With DFT (PBEsol), we obtain for vanadium substituting for cobalt in D019 WCo3 [P63/mmc] (on 1 of 18 sublattice sites) a lattice constant a of 5.061 Å, a lattice constant c of 4.071 Å, a mean distance from the doped site to its 12 nearest neighbours of 2.536 Å and a change in volume per atom of 1.241 %.

With DFT (PBEsol), we obtain for Co3NiCu3 [R3m] a lattice constant a of 2.463 Å and a lattice constant c of 43.09 Å.

With DFT (PBEsol), we obtain for Mg2ZnO3 [C2/c] a lattice constant a of 5.184 Å, a lattice constant b of 8.968 Å, a lattice constant c of 5.191 Å, a density of 4.734 g/cm³, a mean distance to the nearest neighbour of 2.100 Å and a β of the conventional cell of 109.6 °.

With DFT (r2SCAN), we obtain for manganese substituting for titanium (site 2 of 2) in Ti2AgAl3 [P3m1] (on 1 of 8 sublattice sites) a lattice constant a of 2.911 Å, a lattice constant c of 13.51 Å, a mean distance from the doped site to its 12 nearest neighbours of 2.849 Å and a change in volume per atom of -0.940 %.

Calculations on Co7Ge4 [P-6m2] with DFT (PBEsol) yield a lattice constant a of 3.919 Å and a lattice constant c of 9.749 Å.

With DFT (r2SCAN), we obtain for Ge substituting for Al in PtPdAgAl [P4mm] (1 in 8) a lattice constant a of 2.901 Å, a lattice constant c of 7.217 Å, a mean distance from the doped site to its 12 nearest neighbours of 2.691 Å and a change in volume per atom of 0.382 %.

With r²SCAN+D3(BJ), we obtain for Nb2WS4Se2 [Cm] a lattice constant a of 5.749 Å, a lattice constant b of 9.981 Å, a lattice constant c of 6.479 Å, a density of 6.134 g/cm³, a mean distance to the nearest neighbour of 2.452 Å and a β of the conventional cell of 107.3 °.

With DFT (r2SCAN), we obtain for AgIBr2 [C2/m] a lattice constant a of 7.540 Å, a lattice constant b of 4.222 Å and a lattice constant c of 8.024 Å.

Calculations on Co2CuAl2 [I4/mmm] with DFT (PBEsol) yield a lattice constant a of 2.822 Å, a lattice constant c of 14.88 Å, a density of 6.598 g/cm³, a mean distance to the nearest neighbour of 2.463 Å and a shortest distance between two atoms of 2.430 Å.

Calculations on PdPtSn [P-62m] with DFT (r2SCAN) yield a lattice constant a of 7.292 Å and a lattice constant c of 3.396 Å.

With DFT (r2SCAN), we obtain for Ta5Mo4Co [P4/mmm] a lattice constant a of 3.199 Å, a lattice constant c of 15.79 Å, a density of 13.85 g/cm³, a mean distance to the nearest neighbour of 2.750 Å and a shortest distance between two atoms of 2.707 Å.

With DFT (PBEsol), we obtain for CrWN2 [Cm] a lattice constant a of 4.910 Å, a lattice constant b of 2.875 Å and a lattice constant c of 5.507 Å.

With DFT (r2SCAN), we obtain for MnFe5PdNi3 [P4mm] a lattice constant a of 2.602 Å and a lattice constant c of 17.91 Å.

With DFT (r2SCAN), we obtain for ZrTa2Si2 [P4/mbm] a lattice constant a of 6.877 Å and a lattice constant c of 3.486 Å.

With DFT (r2SCAN), we obtain for Nb2VRh [P42/mmc] a lattice constant a of 5.049 Å and a lattice constant c of 4.997 Å.

With DFT (r2SCAN), we obtain for S substituting for O (site 3 of 4) in BaGa4O7 [C2/c] (1 in 14) a lattice constant a of 13.56 Å, a lattice constant b of 9.664 Å, a lattice constant c of 5.799 Å, a mean distance from the doped site to its 2 nearest neighbours of 2.233 Å and a change in volume per atom of 2.460 %.

Calculations on Pt6Cu5As [Immm] with DFT (r2SCAN) yield a lattice constant a of 3.986 Å, a lattice constant b of 7.004 Å, a lattice constant c of 11.82 Å, a density of 15.72 g/cm³, a mean distance to the nearest neighbour of 2.580 Å and a shortest distance between two atoms of 2.540 Å.

With DFT (r2SCAN), we obtain for Au4In3Sb [I4/mmm] a lattice constant a of 5.679 Å and a lattice constant c of 11.38 Å.

Calculations on bismuth substituting for titanium in geikielite (MgTiO3) [R-3] (on 1 of 8 sublattice sites) with DFT (r2SCAN) yield a lattice constant a of 5.121 Å, a lattice constant c of 13.92 Å, a mean distance from the doped site to its 6 nearest neighbours of 2.211 Å and a change in volume per atom of 2.967 %.

Calculations on Ni substituting for Ir in BaIr2RhGa4 [R-3m] (1 in 8) with DFT (r2SCAN) yield a lattice constant a of 4.222 Å, a lattice constant c of 28.94 Å, a mean distance from the doped site to its 10 nearest neighbours of 2.650 Å and a change in volume per atom of -0.438 %.

Experimentally, YCuOSe (P4/nmm) has a = 3.879, c = 8.731 Å (tetragonal layered LaCuOS-type, powder XRD). Calculations on YCuOSe [P4/nmm] with hybrid DFT (HSE06) yield a lattice constant a of 3.875 Å, a lattice constant c of 8.783 Å, a density of 6.231 g/cm³, a mean distance to the nearest neighbour of 2.373 Å and a mean distance from Se to its 4 nearest neighbours of 2.517 Å.

Calculations on iodine substituting for selenium in RuAsSe [P21/c] (on 1 of 12 sublattice sites) with DFT (r2SCAN) yield a lattice constant a of 6.143 Å, a lattice constant b of 6.104 Å, a lattice constant c of 6.200 Å, a mean distance from the doped site to its 4 nearest neighbours of 2.601 Å and a change in volume per atom of 1.674 %.

Calculations on rhodium substituting for copper (site 1 of 2) in famatinite-type Cu3AsSe4 (on 1 of 12 sublattice sites) with DFT (r2SCAN) yield a lattice constant a of 5.618 Å, a lattice constant c of 10.97 Å, a mean distance from the doped site to its 4 nearest neighbours of 2.357 Å and a change in volume per atom of 1.007 %.

With DFT (r2SCAN), we obtain for In5GaSb6 [C2] a lattice constant a of 14.49 Å, a lattice constant b of 6.477 Å, a lattice constant c of 9.180 Å, a density of 5.582 g/cm³, a mean distance to the nearest neighbour of 2.764 Å and a β of the conventional cell of 108.4 °.